Computed values

PBEsol predicts that ordered Ge0.5Sn0.5O2 (P-6m2) has a formation energy per atom of -1.37 eV atom⁻¹. PBEsol predicts that HgZn4S3Se2 (R3m) has a formation energy per atom of -0.61 eV atom⁻¹. LDA gives NaAg2SbS4 (I-42m) a formation energy per atom of -0.38 eV atom⁻¹. LDA predicts that LuAlO3 (R32) has a formation energy per atom of -3.55 eV atom⁻¹. PBE gives Mg4MnCdTl (P-1) a formation energy per atom of 0.09 eV atom⁻¹. rev-vdW-DF2 gives Sc2Ge2Te5 (P3m1) (P3m1 order with 14% unlike pairs) a formation energy per atom of -0.68 eV atom⁻¹. SCAN gives BiSb3Se3Te3 (R3m) (remark: doubtful: it includes the strain energy of another functional's geometry) a formation energy per atom of -0.18 eV atom⁻¹. PBE gives TiNbRu4NiAl3 (Amm2) (remark: doubtful: it includes the strain energy of another functional's geometry) a formation energy per atom of -0.58 eV atom⁻¹. PBEsol gives ordered CdS0.5Se0.5 (R-3m) a formation energy per atom of -0.49 eV atom⁻¹. revPBE gives cubic perovskite SrTiO3 (remark: doubtful: it includes the strain energy of another functional's geometry) a formation energy per atom of -2.94 eV atom⁻¹. Measurements on SrTiO3 (Pm-3m) find a formation enthalpy of -397 kcal/mol (perovskite, 298 K). SevenNet-l3i5 (machine-learned potential) gives a 2D form of LaScGeI2 a formation energy per atom of -1.26 eV atom⁻¹. PBEsol gives SrPdCdGa2 (P4/nmm) a formation energy per atom of -0.56 eV atom⁻¹. PBEsol predicts that W2ReO9 (P4/mmm) has a formation energy per atom of -2.01 eV atom⁻¹. PET-OMat-S (machine-learned potential) gives CrMoRu6 (Pmm2) a formation energy per atom of 0.00 eV atom⁻¹. LDA gives Ti2Si3C5 (P3m1) (remark: doubtful: it includes the strain energy of another functional's geometry) a formation energy per atom of -0.16 eV atom⁻¹. PBEsol gives a 2D form of VPt2Se6 (remark: doubtful: it includes the strain energy of another functional's geometry) a formation energy per atom of -0.37 eV atom⁻¹. MACE-MPA-0 (machine-learned potential) gives MnPtBi (P42/mmc) a formation energy per atom of -0.06 eV atom⁻¹. PBEsol predicts that ordered GaP0.625As0.375 (Pm) (remark: doubtful: it includes the strain energy of another functional's geometry) has a formation energy per atom of -0.34 eV atom⁻¹. PBE+D3(BJ) predicts that BiNbTe4 (Pmn21) has a formation energy per atom of -0.18 eV atom⁻¹. PET-OMAD-S (machine-learned potential) gives Y2ScInN4 (P4mm) a formation energy per atom of -1.38 eV atom⁻¹. PBEsol gives trigonal SrGe2 a formation energy per atom of -0.54 eV atom⁻¹. LDA gives Ga2AlN3 (R3) (remark: doubtful: it includes the strain energy of another functional's geometry) a formation energy per atom of -1.03 eV atom⁻¹. PBE predicts that MgCdGe2O6 (R3) has a formation energy per atom of -1.77 eV atom⁻¹. AM05 predicts that HfZr2TiO8 (Pmm2) (remark: doubtful: it includes the strain energy of another functional's geometry) has a formation energy per atom of -3.32 eV atom⁻¹. r2SCAN gives CoNiGe2 (P21) (remark: doubtful: it includes the strain energy of another functional's geometry) a formation energy per atom of -0.08 eV atom⁻¹. BLYP predicts that Na4RuPtSb4 (C2/m) has a formation energy per atom of -0.33 eV atom⁻¹. PBE gives HfTa3Si3Ge (Pm) a formation energy per atom of -0.41 eV atom⁻¹. PBEsol gives Cs3BiSbCl9 (P3m1) (remark: doubtful: it includes the strain energy of another functional's geometry) a formation energy per atom of -1.52 eV atom⁻¹. RPBE gives Ba2ZrSnO6 (P4/mmm) a formation energy per atom of -2.67 eV atom⁻¹. PET-OMat-S (machine-learned potential) predicts that L21 Cu2NiSn has a formation energy per atom of 0.03 eV atom⁻¹. When Cu2NiSn (alloy, Fm-3m) is measured, the formation enthalpy is -56.39 kJ/mol (298 K, tin solution drop calorimetry). revTPSS gives tetragonal WO3 (P4/ncc) (remark: doubtful: it includes the strain energy of another functional's geometry) a formation energy per atom of -1.96 eV atom⁻¹. Measurements on WO3 (P21/c) find a formation enthalpy of -842.91 kJ/mol (single crystal, 298.15 K, bomb calorimetry). PET-MAD-S 1.6 (machine-learned potential) predicts that In4AlAs2Sb3 (R3m) has a formation energy per atom of -0.28 eV atom⁻¹.